r²SCAN predicts that Lu1 O8 Ta2 Y1 (C2, No. 5) has a static dielectric constant κ of 19.
r²SCAN gives Al1 Cs1 S2 (Ama2, No. 40) a CBM effective mass of 0.41 m_0.
GFN1-xTB (tight binding) gives Al1 Ga2 In1 P4 (Pmm2, No. 25) an atomic volume of 23 A^3/atom.
LDA predicts that Ta5Nb3Au2 (Amm2) has a density of electronic states g(E) within roughly 0.4 eV on either side of the Fermi level of 0.963 states/eV per atom.
PBEsol+DMFT gives V2Pt3Zn (P4/mmm) a highest long-lived on-site d-electron moment in the paramagnetic (PM) phase of 0.405 μB, a maximum equal-time d-shell moment of 1.954 μB and a quasiparticle mass enhancement of 1.369.
LDA predicts that Co5 Ni1 (P4/mmm, No. 123) has a magnetization M of 1.4 μ_B/atom.
r²SCAN predicts that B4 Nb1 Ti1 (Pmma, No. 51) (superlattice, 2/2 stacking) has an atomic volume of 9 A^3/atom.
OFR2 gives Ga4NAs3 (Pmm2) a density of electronic states g(E) within roughly 0.2 eV on either side of the Fermi level of 0.027 states/eV per atom.
r²SCAN predicts that Nb1 Rb1 Se3 (Cmc21, No. 36) (under biaxial strain of +1% in the (001) plane) has an atomic volume of 30 A^3/atom.
PBEsol gives Ag1 In1 S1 Te1 (I212121, No. 24) (remark: without LO-TO splitting) a highest optical phonon frequency at Γ of 282 cm-1.
When Hg1 S1 (P3121) is measured, the highest zone-centre phonon is 342 cm⁻¹ (Raman and infrared spectroscopy). r²SCAN predicts that Hg1 S1 (R3m, No. 160) (remark: without LO-TO splitting) has a highest optical phonon frequency at Γ of 279 cm-1.
PBEsol gives Al7 As1 P2 Sb4 (R3m, No. 160) a B_0 of 62 GPa.
PBEsol predicts that Al3 Ga4 In1 N8 (R3m, No. 160) has an atomic volume of 12 A^3/atom.
MS-PBEl predicts that Ti2TaVC2 (Cm) has a formation energy of -0.5 eV atom⁻¹.
HSE06 gives K2TeSOF4 (Cm) a computed direct band gap of 3.593 eV.
WC+SOC gives Ge1 Si1 Sn1 (P-3m1, No. 164) (under biaxial strain of +3% in the (0001) plane) a density of electronic states g(E) within roughly 0.2 eV on either side of the Fermi level of 0.059 states/eV per atom.
vdW-DF3-opt2 predicts that Mg4IrCu (I422) (at 10 GPa) has a density of electronic states g(E) within roughly 0.2 eV on either side of the Fermi level of 0.214 states/eV per atom.
r²SCAN predicts that half-Heusler ZrNiGe (F-43m) (+1.5% biaxial strain in the (001) plane) has a computed direct band gap of 1.200 eV.
r2SCAN+SOC gives P2 Y1 Zr1 (R-3m, No. 166) an atomic volume of 20 A^3/atom.
r²SCAN gives N1 O2 Sb1 Sr1 (Ima2, No. 46) a lowest q = 0 optical phonon frequency ν_opt (minus sign if imaginary) of -43.17 cm-1.
HSE06 gives I1 Li1 Mg1 Te1 (P3m1, No. 156) a CBM effective mass of 0.21 m_0.
evGW0@PBEsol gives CdIn2SiO6 (R-3) a computed direct band gap of 2.845 eV.
GFN1-xTB (tight binding) predicts that Ge1 Si1 (P-3m1, No. 164) (under biaxial strain of +0.75% in the (0001) plane) has an atomic volume of 23 A^3/atom.
r²SCAN predicts that Ag3NbSeTe3 (R3m) has a formation energy of -0.4 eV atom⁻¹.
Measurements on unstrained LiTaO3 (trigonal, R3c) find a static permittivity of 43 (single crystal). PBEsol predicts that ferroelectric LiTaO3 (R3c) (+1.6% biaxial strain in the (10-10) plane) (remark: doubtful: two programs disagree under PBEsol) has a static dielectric constant κ of 41.
r²SCAN gives C5 Mo2 Si3 (R3m, No. 160) (uniaxial strain ∥ [0001]: -1.5%) an atomic volume of 11 A^3/atom.
optB86b-vdW predicts that Ca2 Cd1 Pt2 (C2/m, No. 12) has a density of electronic states g(E) within roughly 0.4 eV on either side of the Fermi level of 0.412 states/eV per atom.
Measurements on unstrained NbCo2Al (Fm-3m) find an ordered moment of 0.67 μB (for Co). PBEsol predicts that Heusler NbCo2Al (under biaxial strain of -0.8% in the (001) plane) has a density of electronic states g(E) within roughly 0.2 eV on either side of the Fermi level of 0.373 states/eV per atom, a mean magnitude of the group velocity on the Fermi surface of 2.989 10⁵ m/s, an electron spin polarization in an energy window around E_F of 44.36 %, a maximum site-projected spin moment of 1.008 μB, an E(ε) − E(0) of 1.635 meV/atom and a mean biaxial stress (tension positive) of -2.445 GPa.
PET-OMat-S (machine-learned potential) gives Cd1 Mg1 Se3 Sn1 (Cm, No. 8) an atomic volume of 24 A^3/atom.
r²SCAN predicts that Ag1 Ir1 Ru2 (Pmmm, No. 47) (remark: doubtful: it includes the strain energy of another functional's geometry) has a formation energy of 0.4 eV atom⁻¹.
sX-LDA gives As1 B3 P1 Sb1 (P3m1, No. 156) a computed E_gap of 0.7 eV.
When unstrained ZrCo2 (Fd-3m) is measured, the volume is 13.89 Å³/atom (diffraction). EAM (force field) gives C15 ZrCo2 (uniaxial strain ∥ [001]: +0.8%) an atomic volume of 14 A^3/atom.